DFT results

According to hybrid DFT (HSE06), orthorhombic SnAg3Se4 [Fmm2] has an average volume per atom of 27.4 Å^3/atom. At the DFT (PBEsol) level, monoclinic GaCuSTe [Cc] shows an average volume per atom of 22.4 Å^3/atom. At the PET-MAD-S 1.6 (machine-learned potential) level, tetragonal SnAg2FCl5 [I4mm] shows an average volume per atom of 29.4 Å^3/atom. At the MACE-MPA-0 (machine-learned potential) level, rhombohedral GaRhSr2 [R3m] shows an average volume per atom of 33.0 Å^3/atom. According to DFT (PBEsol), monoclinic Zn2Si2PSb3 [C2] has an average volume per atom of 24.8 Å^3/atom. At the MACE-MPA-0 (machine-learned potential) level, monoclinic Ag3Pd2Ni3 [C2] shows an average volume per atom of 14.7 Å^3/atom. At the PET-OMAD-S (machine-learned potential) level, tetragonal ZrSc2Mg2 [I4/mmm] shows an average volume per atom of 22.8 Å^3/atom. At the MACE-MPA-0 (machine-learned potential) level, gamma-TeO2 shows an average volume per atom of 17.0 Å^3/atom. As measured, it has a volume of 15.23 Å³/atom (diffraction).